Task: estimate the HSE06 hybrid DFT result for Ni2 O6 Sr3 (R-3c).
Answer: calculated energy band gap 3.0 eV

Q: What does r2SCAN meta-GGA give for Nb4Al4Si2C9 (P-3m1)?
A: The mass per unit volume is 5.07 g/cm^3, the E_compound − E_competing phases is 59 meV per atom, the cohesive energy (E_coh) is 6.56 eV per atom and the D(EF) is 0.15 per eV per atom.

Q: What does PBE against the same mixture give for Al6 Lu3 Pt5 (Immm) (compare: mixture)?
A: The PBE energy relative to the mixture of competing phases is -3 meV per atom.

Task: estimate the r2SCAN meta-GGA result for As2 K1 O5 Rb3 (Cm).
Answer: net magnetic moment μ 0.0 μ_B/atom

Task: estimate the r2SCAN meta-GGA result for U3Pt4Ge4 (Immm).
Answer: V/N 19 Å³/atom

Q: What does r2SCAN+rVV10 give for K1 O5 Ti1 V1 (P21/c)?
A: The calculated energy band gap is 2.6 eV.

Task: estimate the r2SCAN meta-GGA result for Ni2PdP (Cmcm).
Answer: ΔEf -0.5 eV per atom

Q: What does r2SCAN+U give for HfVO3 (R3c)?
A: The ΔEf is -3.2 eV per atom.

Task: estimate the DFT (PBE) result for Mg2 Mn1 Na1 O4 (P4/mbm).
Answer: mass per unit volume 3.90 g/cm^3, E_compound − E_competing phases 213 meV per atom, cohesive energy (E_coh) 4.55 eV per atom and D(EF) 0.09 per eV per atom

Task: estimate the r2SCAN meta-GGA result for Ba4Cd3O4S3 (P63mc).
Answer: calculated energy band gap 2.2 eV

Task: estimate the r2SCANh result for CoV2O4 (I41/amd).
Answer: r²SCANh bandgap Eg 1.85 eV and difference between the direct and fundamental band gaps (r2SCANh) 0.05 eV

Q: What does r2SCAN meta-GGA give for Cs6Cr5S8 (Cm)?
A: The V/N is 31 Å³/atom.

Task: estimate the r2SCAN+rVV10 result for o'-phosphorus pentoxide.
Answer: calculated energy band gap 6.2 eV
Experiment gives P2O5 (amorphous) an optical gap of 8.6 eV (UV absorption edge).

Task: estimate the r2SCAN+U fit to orders, Monte Carlo result for RbFeF4 (P4/mmm).
Answer: Néel temperature from energy mapping 227 K
As measured, RbFeF4 (phase not stated) has a Néel temperature of 133 K (single crystal, Mössbauer spectroscopy).

Task: estimate the r2SCAN+U result for Al1 Fe1 O6 Sc2 (Pmn21).
Answer: V/N 11 Å³/atom

Task: estimate the r2SCAN meta-GGA result for Sr2InTaO6 (P21/m).
Answer: V/N 13 Å³/atom
In the lab, Sr2InTaO6 (C2/m) shows a volume of 13.61 Å³/atom (diffraction).

Task: estimate the r2SCAN+rVV10 result for Cu3 Li1 S4 Ti1 (Fmm2).
Answer: mass per unit volume 3.91 g/cm^3, E_compound − E_competing phases 27 meV per atom and cohesive energy (E_coh) 4.40 eV per atom

Q: What does r2SCAN+U give for LiNi2FeO4 (I-4m2)?
A: The site magnetic moment (max.) is 3.91 μ_B, the saturation magnetic polarisation Js is 0.00 T and the magnetic energy difference ΔE = E_other − EFM (lowest-energy other order) is -131 meV per magnetic atom.

Q: What does r2SCAN meta-GGA give for Ca2 N1 Sr1 (Imma)?
A: The V/N is 30 Å³/atom.

Task: estimate the r2SCAN+rVV10 result for vanadium(II) fluoride (P312).
Answer: site magnetic moment (max.) 2.23 μ_B, saturation magnetic polarisation Js 0.31 T and magnetic energy difference ΔE = E_other − EFM (lowest-energy other order) -249 meV per magnetic atom

Task: estimate the DFT (PBE) result for Cu5 La1 S4 (P2/m).
Answer: mass per unit volume 5.36 g/cm^3, E_compound − E_competing phases 25 meV per atom and cohesive energy (E_coh) 4.06 eV per atom

Task: estimate the r2SCAN+U result for Co1 Li3 Mn1 Ni1 O6 (C2).
Answer: mass per unit volume 4.78 g/cm^3 and E_compound − E_competing phases 12 meV per atom
In the lab, Co1 Li3 Mn1 Ni1 O6 (R-3m) shows a density of 4.7 g/cm³.

Task: estimate the r2SCAN+D4 result for C1 Cl3 N1 (Cmc21).
Answer: mass per unit volume 1.91 g/cm^3 and E_compound − E_competing phases 260 meV per atom

Task: estimate the r2SCAN+rVV10 result for Pb1 S3 Te1 (Pnma).
Answer: E_compound − E_competing phases 12 meV per atom